Computed values

With r2SCAN, against HSE06's band edges, we obtain for V on Na's site in NaB3 (space group P4/mbm) a donor ionisation energy (EC − ED) of 0.88 eV and a depth ΔE of the deepest defect level from the closer of Ec and Ev of 0.67 eV.
Calculations on Y15C19 (space group P4/mnc, tetragonal) with DFT-r2SCAN yield a K0 of 118 GPa.
Calculations on InAu2Mg7 (space group C2/m, monoclinic) with DFT-r2SCAN yield a shear elastic modulus of 23 GPa and a Young's modulus E of 61 GPa.
With DFT-HSE06, we obtain for alpha-AlAgO2 a theoretical smallest direct gap of 4.16 eV, a theoretical band gap in the presence of spin-orbit coupling of 2.83 eV, a theoretical density of 6.28 g/cm3 and a formation energy with respect to competing phases of -32 meV/atom. When it is measured, the band gap is 3.2 eV (3-layer polytype, powder, diffuse reflectance).